First-principles data

C18H12ClN3O3 in P-1, at 2 GPa by rVV10 → atomic volume 9.0 Å³ per atom [expt.: C18H12ClN3O3 (P-1) at ambient pressure: volume 10.51 Å³/atom (293 K, diffraction)]
TiAu4 in I4/m, #87 by PET-MAD-S 1.6 (machine-learned potential) → atomic volume 17.0 Å³ per atom
BaSrMnSbO6 in F-43m, #216 by mBEEF → atomic volume 12.9 Å³ per atom
Sc2MgGeO5 in P3m1, #156 by rev-vdW-DF2 → atomic volume 12.2 Å³ per atom
ZrSn2Se6 in P-31m, #162 by r2SCAN+D3(BJ) → atomic volume 26.6 Å³ per atom
Ag12In3Bi in Im-3m, #229 by DFT (PBEsol) → atomic volume 18.2 Å³ per atom
RbAlP in C2/m by DFT (r2SCAN) → atomic volume 25.9 Å³ per atom
Zr3Pt2S7Se3 in P3m1, #156 by r2SCAN+D3(BJ) → atomic volume 21.8 Å³ per atom